First-principles data

chalcopyrite silver aluminum telluride, gallium replacing silver, substitution level 1/8
functional: r2SCAN0
computed largest gap near EF: 1.534 eV
computed HOMO-LUMO gap: 1.534 eV
experimental value: undoped AgAlTe2 (I-42d): band gap = 2.27 eV (300 K, room-temperature measurement quoted from Tell et al.)

YPtAg2(100) surface in I4/mmm, film thickness 8.0 Å
functional: N12
remark: doubtful: it includes the strain energy of another functional's geometry
surface energy σ: 1.45 J/m2

BaSrPdAg in F-43m
functional: HSE06 hybrid DFT
remark: doubtful: it includes the strain energy of another functional's geometry
formation energy from the elements: -0.40 eV per atom

Au3Ag2In3 in C2/m, neutral native silver interstitial, simulation box of 24 atoms
functional: DFT-LDA
average DOS within approximately ±0.4 eV of the Fermi level: 0.294 states/eV per atom

Nb2Au in P4/nmm
functional: DFT (PBEsol)
average DOS within approximately ±0.4 eV of the Fermi level: 0.815 states/eV per atom

TaNb14Rh in P4/mmm, neutral Nb vacancy (site 2 of 5), 32-atom cell, from the pure elements
functional: HSE06 hybrid DFT
remark: doubtful: it includes the strain energy of another functional's geometry
E_form: 2.20 eV

ZrIrCuAl in F-43m
functional: PET-OMat-S (machine-learned potential)
mean atomic volume: 15.8 A^3/atom

Na2AlScTe4 in P2/m
functional: r2SCAN meta-GGA
mean atomic volume: 28.2 A^3/atom

KNaTa2O6 in Amm2, titanium replacing tantalum, substitution level 1/6
functional: r2SCAN meta-GGA
net μ_spin per cell: 0.990 μB
maximum site-projected spin moment: 0.114 μB

ScFeGe in P4/nmm, neutral vacant scandium site, supercell size: 24 atoms, reference: pure elements
functional: HSE06 hybrid DFT
remark: doubtful: it includes the strain energy of another functional's geometry
E_form: 3.43 eV

Rh5Ni4(101) surface in I4/mmm, film thickness 9.9 Å
functional: PBEsol+DMFT
computed bandgap: 0.00 eV

Li3PrSb2 in P-3m1
functional: LDA+U
average DOS within approximately ±0.2 eV of the Fermi level: 0.060 states/eV per atom
spin polarization near EF: 25.73 %
maximum site-projected spin moment: 1.942 μB

TiIn in Pmma
functional: DFT (PBEsol)
formation energy from the elements: -0.15 eV per atom

TaN in I41md, (110) surface, 5.1 Å film
functional: HSE06 hybrid DFT
computed bandgap: 0.78 eV
experimental value: bulk TaN (ε, hexagonal B35): band gap = 0 eV (a metal, no gap)

Cu3Ru3Nb2 in P-3m1
functional: vdW-DF-cx
average DOS within approximately ±0.4 eV of the Fermi level: 0.594 states/eV per atom

CsRbZn2P2 in P-3m1
functional: r2SCAN+D3(BJ)-ATM
hole effective mass mh* harmonically averaged over directions: 0.223 m_e